BC₂N (#17), -1% axial strain in the [001] direction / GW (G0W0@PBE) / calculated smallest direct gap 3.441 eV
ordered Hf₀.₂₅Zr₀.₇₅O₂ (#25), +1.2% axial strain in the [001] direction / HSE06@PBE / calculated smallest direct gap 6.306 eV
Ruddlesden–Popper Li₂SrNb₂O₇ (#139), +1.5% strain along [001], no Poisson relaxation / LDA / calculated smallest direct gap 1.917 eV
In₂GaAlS₅O (#8) / HSE06@PBE / calculated smallest direct gap 1.509 eV
LiScS2 (P-6m2) / PBE0 / calculated smallest direct gap 2.632 eV
Sr₂ZnWO₆ (#225) / r²SCAN / calculated smallest direct gap 3.541 eV
BiSbSTe₂ (#160) / PBE0@PBE / calculated smallest direct gap 1.288 eV
In₄Ga₂P₃As₃ (#8) / LDA (remark: doubtful: the gap is so narrow that the bands may be crossed or inverted) / calculated smallest direct gap 0.043 eV
Ca5OSe4 (I4/mmm) / PBE+D2 / calculated smallest direct gap 1.738 eV
ordered Ba₀.₅Sr₀.₅TiO₃ (#123), (100) plane strained biaxially by +2.4%, remaining dimensions unchanged / PBE / calculated smallest direct gap 1.977 eV; vs expt.: Ba0.5Sr0.5TiO3 (alloy, Pm-3m): smallest direct gap 3.96 eV (film, optical transmittance)
CdI2-type MgBr₂ (#164) / r²SCAN / calculated smallest direct gap 5.094 eV; vs expt.: band gap 8.2 eV
ordered GeS₀.₅Te₀.₅ (#8), -1.5% biaxial strain parallel to (100) / LDA / calculated smallest direct gap 0.393 eV
MgI₂, sheet, +1.6% in-plane uniaxial strain perpendicular to the shortest lattice vector / PBEsol / calculated smallest direct gap 4.002 eV
ordered AlSe₀.₇₅S₀.₂₅ (#156) / PBE+D3 / calculated smallest direct gap 2.156 eV
Sr2TiSnO6 (I4/m), +2% uniaxial strain along [001] / PBE / calculated smallest direct gap 2.779 eV
CuAu-I ordered In₀.₅Ga₀.₅As / r2SCAN+rVV10 / calculated smallest direct gap 0.310 eV; vs expt.: In0.5Ga0.5As (alloy, F-43m): band gap 0.75 eV
GeTiO₄ (#113) / GLLB-SC / calculated smallest direct gap 3.518 eV
W₂MoO₉ (#65), +4.5% biaxial strain parallel to (001) / HSE06@PBE / calculated smallest direct gap 2.221 eV
ordered CdSe₀.₄Te₀.₆ (#119), shear strain of +3.6% between the [110] and [001] directions / PBE / calculated smallest direct gap 0.468 eV
ordered AlP₀.₈₇₅As₀.₁₂₅ (#25), +2% axial strain in the [010] direction / PBE0@PBE / calculated smallest direct gap 2.768 eV
MoSTe (R3m), -0.8% biaxial strain in the (0001) plane / HSE06@PBE / calculated smallest direct gap 1.894 eV
SnPt₃S₂Se₆, sheet, uniaxial Δa/a0 = -0.8%, with a the shortest lattice vector / RPBE / calculated smallest direct gap 1.157 eV
Cu₂GaScO₄ (#164) / PBEsol0 / calculated smallest direct gap 4.338 eV
1T-HfSe₂, +0.8% biaxial strain parallel to (0001) / rVV10 / calculated smallest direct gap 1.307 eV; vs expt.: unstrained HfSe2 (1T, P-3m1): smallest direct gap 2.02 eV (reflectivity)
PbCdF4 (P4/mmm), +3% uniaxial strain along [110], other dimensions held / PBE / calculated smallest direct gap 3.443 eV
AlBP₂ (#156) / HSE06@PBE / calculated smallest direct gap 1.770 eV
ilmenite-type NaNbO₃, -1% axial strain in the [112̄0] direction / HSE06@PBE / calculated smallest direct gap 6.021 eV; vs expt.: unstrained NaNbO3 (Pbcm): smallest direct gap 4.45 eV (295 K, spectroscopic ellipsometry)
Rb2Ca2AsSb (P4mm) / GW (G0W0@PBE) / calculated smallest direct gap 2.312 eV
Cu₃In₂AlO₆ (#12), at p = 12 GPa / PBE / calculated smallest direct gap 1.463 eV
alpha-LiAlO2 (R-3m) / HSE06@PBE / calculated smallest direct gap 8.042 eV
TiSnS₄ (#8), -3% biaxial strain parallel to (100) / r2SCAN+D3(BJ) / calculated smallest direct gap 0.793 eV
ordered NaBr₀.₇₅Cl₀.₂₅ (#221), at p = 0.5 GPa / HSE06 / calculated smallest direct gap 5.580 eV